Q: What does MS2 give for CaBe2Ge2 [P4/nmm] (remark: doubtful: it includes the strain energy of another functional's geometry)?
A: The energy of formation is -0.29 eV per atom.

In experiments on TiO2 (rutile, P42/mnm), the mean surface energy is 2.2 J/m² (anhydrous surface).
Task: estimate the DFT (LDA) result for the titanium dioxide-II (010) surface (5.4-Å-thick slab).
Answer: surface energy 1.21 J/m²

Task: estimate the DFT-PBE result for ZrSi4GeN8 [I-4].
Answer: static permittivity 14.8

Experiment gives TaS2 (P63/mmc) a formation enthalpy of -354 kJ/mol, or -1.223 eV/atom (powder, Kubaschewski's thermochemical tables).
Q: What does r2SCAN+rVV10 give for 1T-TaS2 [P-3m1] (remark: doubtful: it includes the strain energy of another functional's geometry)?
A: The energy of formation is -1.24 eV per atom.

Q: What does rSCAN give for a two-dimensional (2D) nanosheet of MnBi2Te4 [R-3m] (thickness of 2 layers)?
A: The net moment is 0.71 μB per atom.

Task: estimate the DFT-PBEsol result for the (101) surface plane of W2B (ditungsten boride) [I4/mcm] (9.1-Å-thick slab).
Answer: density of states within about 0.2 eV of the Fermi level 0.612 states/eV per atom

Q: What does DFT-PBE give for the Ge_{Si}[0] defect in WGeSi [I4mm] (calculated in a cell of 27 atoms)?
A: The density of states within about 0.4 eV of the Fermi level is 0.205 states/eV per atom.

Q: What does DFT-PBEsol give for BaSrAlNbO6 [I4/mmm] (remark: doubtful)?
A: The mean electron mass is 0.40 electron masses.

Task: estimate the DFT-PBE result for the (110) surface of GeNiSi [F-43m] (5.9 Å film).
Answer: surface energy 1.00 J/m²

Q: What does MACE-MPA-0 (machine-learned potential) give for the SnSi2Ge3 (11-20) surface [P3m1] (6.1 Å film with H-terminated surfaces)?
A: The surface energy relative to the bulk and H2 molecules is 0.205 J/m².

Q: What does revPBE give for TiSi2O6 [C2] (remark: doubtful: it includes the strain energy of another functional's geometry)?
A: The energy of mixing from SiO2 and TiO2 in the P3121 structure is 3.739 meV/atom.

As measured, SiO2 (amorphous) has an electron affinity of 0.9 eV (298 K).
Q: What does DFT-PBE give for the (100) surface of stishovite (SiO2) [P42/mnm] (6.4 Å film)?
A: The electron affinity is 4.17 eV.